Task: estimate the revPBE+D3 result for tremolite Ca2Mg5Si8O22(OH)2.
Answer: lattice constant a 9.840 Å, length of lattice vector b 18.080 Å, unit-cell parameter c 5.287 Å and lattice parameter β 104.98 °

Task: estimate the PBEsol result for chromia [R-3c] (remark: in its own antiferromagnetic order).
Answer: magnetic moment 0.0 μB/atom

Task: estimate the PBE0 result for Mn3Ta2O8 [I41/a] (remark: in its own antiferromagnetic order).
Answer: magnetic moment 0.0 μB/atom

Q: What does vdW-DF3-opt2 give for PbBi2S4 [Pnma]?
A: The K_0 is 54 GPa.
Experimentally, it has a bulk modulus of 43.9 GPa (galenobismutite, single crystal, single-crystal X-ray diffraction).

Q: What does HSE06, corrected for spin-orbit coupling give for K2Au2SnS4 [P-1] (remark: it relaxed far from the starting structure)?
A: The enthalpy of formation is -0.8 eV/atom.

Q: What does BEEF-vdW give for LiSrBO3 [P21/c]?
A: The volume per atom is 12 Å³ per atom.
Experiment gives LiSrBO3 (P21/c) a volume of 11.64 Å³/atom (diffraction).

Q: What does r2SCAN0 give for neodymium orthoferrite (NdFeO3) (remark: 4f levels left out)?
A: The calculated minimum vertical gap between the valence and conduction bands is 5.11 eV.
When NdFeO3 (Pnma) is measured, the optical gap is 2.06 eV (orthorhombic).

Task: estimate the revPBE+D3 result for vanadium aluminum carbide MAX phase [P63/mmc].
Answer: lattice constant a 2.848 Å and unit-cell parameter c 12.920 Å
In the lab, it shows a = 2.91, c = 13.19 Å (MAX phase).

Task: estimate the LDA result for 1T-vanadium diselenide.
Answer: volume per atom 18 Å³ per atom

Task: estimate the LAK result for MgCu2-type lanthanum dialuminide.
Answer: effective isotropic shear modulus μ 50.1 GPa, isotropic Young's modulus 122 GPa, Poisson's ratio (polycrystalline average) 0.217, C11 153 GPa, C12 31.4 GPa and C13 31.4 GPa
Experimentally, it has a C11 of 144 GPa.

Task: estimate the MS2 result for orthorhombic Ba2SiO4 [Pnma].
Answer: calculated minimum vertical gap between the valence and conduction bands 5.16 eV

Q: What does LAK give for La3CuGeSe7 [P63]?
A: The calculated band gap E_g is 1.8 eV.
Experiment gives La3CuGeSe7 (P63) a band gap of 2.0 eV (hexagonal, approximate value).

Q: What does G0W0@HSE06 with spin-orbit coupling give for trirutile nickel tantalate (after r2SCAN+U structural relaxation)?
A: The calculated band gap E_g is 4.8 eV.

Q: What does BLYP give for ilmenite nickel titanate [R-3] (remark: the highest of several in any direction)?
A: The ω_LO(Γ) is 674 1/cm.

Task: estimate the r2SCAN+U result for iron orthosilicate olivine.
Answer: C33 267 GPa, C44 33.9 GPa and C66 24.7 GPa

Task: estimate the HSEsol result for cubic scandium fluoride.
Answer: lattice constant a 4.003 Å
In the lab, it shows a = 4.01 Å (cubic, A-site-vacant perovskite).

Task: estimate the r2SCAN result for magnesium chromite [Cmcm].
Answer: atomization energy per atom 5.40 eV/atom

Task: estimate the AM05 result for Ni2SiO4 [Fd-3m].
Answer: calculated band gap E_g 0.9 eV

Q: What does rVV10 give for tistarite (titanium(III) oxide)?
A: The longitudinal sound velocity is 8.57 km/s, the transverse acoustic velocity is 4.36 km/s and the Θ_D is 661 K.
When it is measured, the longitudinal speed of sound is 8.535 km/s (α-Al2O3 type, 296 K, Hill average of single-crystal constants, ultrasonic pulse), the transverse speed of sound is 4.543 km/s (α-Al2O3 type, 296 K, Hill average of single-crystal constants, ultrasonic pulse) and the Debye temperature is 674 K (corundum, calorimetric).

Q: What does AM05 give for Ni2ZrAl [Fm-3m]?
A: The magnetic moment is 0.0 μB/atom.

Task: estimate the MS2 result for CsCu2I3 [Cmcm].
Answer: enthalpy of formation -0.6 eV/atom

Q: What does PBE0 give for kyawthuite (bismuth antimonate) [C2/c]?
A: The ε_∞ is 4.58.

Task: estimate the rev-vdW-DF2 result for TiBr4 [Pa-3].
Answer: enthalpy of formation -1.2 eV/atom
Measurements on TiBr4 (Pa-3) find a formation enthalpy of -616.7 kJ/mol (298 K).

Q: What does rVV10 give for LiBH4 [Pnma]?
A: The enthalpy of formation is -0.4 eV/atom.
When it is measured, the formation enthalpy is -190.8 kJ/mol (298 K).